Calculated properties

LiInCl2 in R-3m, at 9 GPa by r2SCAN+D4 -> computed minimum direct band gap 1.692 eV
4H-SiC in P63mc, +1% uniaxial strain along [11-20] by GFN1-xTB (tight binding) -> computed minimum direct band gap 3.110 eV [measured: unstrained SiC (3C, F-43m): smallest direct gap = 6.0 eV (298 K)]
ordered Al0.25In0.75P in P-43m, +2% uniaxial strain along [110] by HSE06@PBE -> computed minimum direct band gap 1.858 eV [measured: Al0.25In0.75P (alloy, P63mc): band gap = 2.05 eV (nanostructure, 300 K, cathodoluminescence)]
ordered W0.75Mo0.25Se2 in Imm2, -1.6% biaxial strain in the (010) plane by PBE+D3(BJ) -> computed minimum direct band gap 1.089 eV
ordered MoSe0.5Te1.5 in P3m1 by GW (G0W0@PBE) -> computed minimum direct band gap 1.103 eV
SnS (tin monosulfide), freestanding sheet by DFT (PBE) -> computed minimum direct band gap 2.600 eV
Al2O3 (alumina) in R-3 by PBE+D3 -> computed minimum direct band gap 5.827 eV [measured: Al2O3 (R-3c): band gap = 9.0 eV]
ordered Mg0.5Cd0.5ZnSiO4 in C2, -1.5% biaxial strain in the (010) plane, other dimensions held by PBE0@PBE -> computed minimum direct band gap 5.340 eV